Calculations on GeSiC [No. 44] with PET-OMat-S (machine-learned potential) yield a ΔHf of 0.40 eV/atom.
Calculations on HfTe₂ (hafnium ditelluride) [No. 186] (-1% isotropic strain within the (0001) plane) with r2SCAN+rVV10 (remark: without LO-TO splitting) yield a highest-frequency Γ mode without LO–TO splitting of 191 cm⁻¹.
Calculations on RhCo₂Al₄ [No. 166] with PBEsol yield a C33 of 281.5 GPa, a C44 of 79.91 GPa, a Poisson's ratio νH in the Hill approximation of 0.262, a polycrystalline longitudinal elastic wave velocity vl of 6.913 km/s, a polycrystalline shear wave velocity of 3.924 km/s and a θD^el of 549.0 K.
Calculations on MoW₅Co₂ [No. 115] with PBEsol yield an atomic volume of 14.4 A^3/atom.
With PET-MAD-S 1.6 (machine-learned potential), we obtain for MgHg₃S₄ [No. 215] a bulk modulus K of 55 GPa.
Calculations on AgNCO [No. 148] (under 4 GPa) with r²SCAN yield a unit-cell parameter a of 14.69 Å, a c lattice constant of 5.629 Å, a volumetric mass density of 4.260 g/cc and an avg. NN distance rNN of 1.427 Å. In experiments on AgNCO (trigonal, R-3) at ambient pressure, a = 15.427, c = 5.726 Å (single crystal, X-ray diffraction) and the density is 3.796 g/cm³ (single crystal, X-ray density, X-ray diffraction).
Calculations on cubic gallium antimonide (sheared by +0.75% between the [110] and [001] axes) with TASK yield a computed electronic band gap of 0.77 eV. Measurements on unstrained GaSb (zincblende, F-43m) find a band gap of 0.81 eV (4 K).
Calculations on ZrGeO₄ (zirconium germanate) [No. 65] (under 6 GPa) with MACE-MPA-0 (machine-learned potential) yield an atomic volume of 11.2 A^3/atom. Experiment gives ZrGeO4 (I41/a) at ambient pressure a volume of 10.41 Å³/atom (diffraction).
Calculations on Cd₂Hg₂ZnS₅ [No. 44] with PET-OMat-S (machine-learned potential) (remark: without LO-TO splitting) yield a highest-frequency Γ mode without LO–TO splitting of 281 cm⁻¹.
With LDA, we obtain for LaAlSeS [No. 6] (+1.6% isotropic strain within the (001) plane) (remark: without LO-TO splitting) a highest-frequency Γ mode without LO–TO splitting of 319 cm⁻¹.
Calculations on KLiMgTe₂ [No. 119] with PBEsol yield a bulk modulus K of 20 GPa.
Calculations on In6GaSb2As5 [R3m] with PBEsol yield a ΔHf of -0.16 eV/atom.
Calculations on LiBeBi [No. 186] with PET-OMAD-S+D3(BJ) (machine-learned potential) (remark: without LO-TO splitting) yield a highest-frequency Γ mode without LO–TO splitting of 453 cm⁻¹.
Calculations on InAgSe₂ [No. 10] (in the YAgSe₂ lattice) with r²SCAN (remark: doubtful: the gap is so narrow that the bands may be crossed or inverted) yield a computed electronic band gap of 0.10 eV. Measurements on unstrained InAgSe2 (phase not stated) find a band gap of 1.19 eV (direct, bulk).
With WC+SOC, we obtain for NbVMo₄ [No. 65] an average DOS within approximately ±0.2 eV of the Fermi level of 0.514 states/eV per atom.
With HSE06, we obtain for YIr2Zn [R3m] a ΔHf of -0.54 eV/atom.